| compound | symmetry | theory | result | measured |
|---|---|---|---|---|
| Ruddlesden-Popper Sr2TiO4 | No. 139 | r2SCAN+rVV10 | bulk modulus K 144 GPa | - |
| NbPd5Ag2 | No. 139 | r2SCAN, intrinsic part, bands filled at 300 K | r2SCAN SHC 275 ħ/e S/cm | - |
| Ta4CoAs | I422 | r2SCAN+rVV10 | formation enthalpy -0.4 eV/atom | - |
| alpha-BeSO4 | - | the Bethe-Salpeter equation (on r2SCAN's bands) | lowest singlet exciton binding energy from the Bethe–Salpeter equation 1.958 eV; exciton singlet–triplet splitting 704.8 meV; oscillator strength f of the lowest-energy bright exciton, maximized over light polarization 1.9 per nm³; total oscillator strength density of the lowest-lying bright exciton 1.24 per nm³; energy of the first non-dark singlet exciton relative to the lowest singlet 0.000 meV; splitting between the lowest singlet and the lowest bright exciton 404 meV | - |
| BaNb2O3(PO4)2 | No. 167 | HSE | calculated bandgap energy 4.1 eV | BaNb2O3(PO4)2 (R-3m): band gap 3.55 eV (powder, UV/Vis spectroscopy) |
| LuHgPb | Cmmm | r²SCAN | average volume per atom 25 Å^3/atom | - |
| Cd2Sn3O8 | No. 212 | r2SCAN, without spin-orbit coupling, over all directions | average electron effective mass 0.25 m0 | - |
| Bi2Fe4O9 | No. 55 | r2SCAN+U | total magnetic moment per atom 0.0 μB/atom | - |
| Tm3Ni2Hg2 | Cmmm | r2SCAN+rVV10 | bulk modulus K 92 GPa | - |
| K2BeSnTe4 | I-42m | r²SCAN | formation enthalpy -0.7 eV/atom | - |
| MgIrO4 | No. 14 | mBJ | calculated minimum direct gap minus fundamental gap with the modified Becke–Johnson potential 0.00 eV | - |
| CuMnGaS3 | No. 122 | HSE | calculated smallest direct gap 2.57 eV | - |
| OsPt3Si4 | No. 6 | r²SCAN | formation enthalpy -0.6 eV/atom | - |
| Hf3CS3 | No. 11 | r²SCAN | formation enthalpy -1.6 eV/atom | - |
| ordered Mg0.5Cd0.5Se | No. 33 | evGW0 from r2SCAN | Eg^dir (evGW₀) 3.36 eV | - |
| TiSe5 | No. 63 | r²SCAN | light transmittance τv of a layer of thickness 10 nm under daylight illumination 40 %; quasi-static Q_LSPR (−ε1/ε2) at 633 nm 0.12; reflectance (633 nm) 51 %; reflectance contrast between polarisations at 633 nm 33 points; mean interband contribution to Im ε between 800 and 2500 nm 25.8; average C_abs/V of a small sphere in water (λ = 700–1350 nm) 2.9 μm² per μm³ | - |